Task: estimate the GFN1-xTB (tight binding) result for Ge3Si (No. 156).
Answer: cell volume per atom 24 Å³/atom

Q: What does GFN1-xTB (tight binding) give for Ge2C (No. 164)?
A: The cell volume per atom is 17 Å³/atom.

Task: estimate the CHGNet 0.3.0 (machine-learned potential) result for Sr2GeMnO6 (No. 164) (remark: not the ground state).
Answer: cell volume per atom 13 Å³/atom

Task: estimate the r²SCAN result for C40 vanadium disilicide (No. 180).
Answer: cell volume per atom 12 Å³/atom
Experiment gives VSi2 (P6222) a volume of 12.82 Å³/atom (diffraction).

Q: What does PBEsol give for Ti3Cu (No. 223)?
A: The cell volume per atom is 15 Å³/atom.
Experimentally, Ti3Cu (P4/mmm) has a volume of 15.53 Å³/atom (diffraction).

Task: estimate the MACE-MPA-0 (machine-learned potential) result for Pb2HfTiO6 (P4mm).
Answer: cell volume per atom 14 Å³/atom

Q: What does PBE give for LiCuB2C2 (P-3m1)?
A: The cell volume per atom is 8 Å³/atom.

Task: estimate the GFN1-xTB (tight binding) result for CoSi (Fm-3m).
Answer: cell volume per atom 13 Å³/atom

Task: estimate the PBEsol result for Fe3Pt2Ni3 (No. 47) (biaxially strained by -1% in the (010) plane).
Answer: cell volume per atom 12 Å³/atom

Q: What does SevenNet-0 (machine-learned potential) give for B2 ScRu (Pm-3m) (at 6 GPa)?
A: The cell volume per atom is 16 Å³/atom.
Experimentally, ScRu (Pm-3m) at ambient pressure has a volume of 16.43 Å³/atom (diffraction).

Q: What does PBE give for In3AlN3As (No. 47)?
A: The cell volume per atom is 15 Å³/atom.

Q: What does PBEsol give for HfNb3O8 (Cm)?
A: The cell volume per atom is 13 Å³/atom.

Task: estimate the rVV10 result for H4FeMnO4 (P2/m) (remark: not the ground state).
Answer: cell volume per atom 9 Å³/atom

Task: estimate the PBE result for PbSnBi2 (No. 156).
Answer: cell volume per atom 39 Å³/atom

Task: estimate the PET-OMat-S (machine-learned potential) result for Sc2NiFeO6 (R3).
Answer: cell volume per atom 11 Å³/atom

Task: estimate the PBEsol result for HfMo4N5 (No. 12).
Answer: cell volume per atom 10 Å³/atom

Q: What does PET-OMAD-S (machine-learned potential) give for TiRh (No. 123) (biaxially strained by -1% in the (110) plane)?
A: The cell volume per atom is 14 Å³/atom.
Experimentally, unstrained TiRh (P4/mmm) has a volume of 14.95 Å³/atom (diffraction).

Q: What does PBE give for Ru3Ir (No. 44) (biaxially strained by +0.8% in the (100) plane)?
A: The cell volume per atom is 14 Å³/atom.

Q: What does optB88-vdW give for FeSi-type PtAl (at 8 gigapascals)?
A: The cell volume per atom is 14 Å³/atom.

Task: estimate the PBE result for Mg4SSeTe2 (P4mm).
Answer: cell volume per atom 23 Å³/atom

Task: estimate the MACE-MPA-0 (machine-learned potential) result for Cs2MnF6 (Fm-3m).
Answer: cell volume per atom 22 Å³/atom

Q: What does PBEsol give for SnSe2O6 (No. 205) (uniaxially strained by +0.75% along [001])?
A: The cell volume per atom is 16 Å³/atom.

Q: What does vdW-DF-cx give for Sr3SiSe (No. 156)?
A: The cell volume per atom is 33 Å³/atom.

Q: What does r²SCAN give for α-aluminium trifluoride (No. 167)?
A: The cell volume per atom is 11 Å³/atom.
In the lab, AlF3 (R-3c) shows a volume of 10.90 Å³/atom (diffraction).